Computed values

crystal & symmetry & system & theory & result & experiment \\
\hline
orthorhombic Ti$_2$Si$_3$ & Fmmm & (012) surface & r²SCAN & surface energy σ 1.58 J m-2 & - \\
Ba2TiO4 & P21/c & - & r²SCAN & average volume per atom 17.8 Å³/atom & volume = 17.61 Å³/atom (diffraction) \\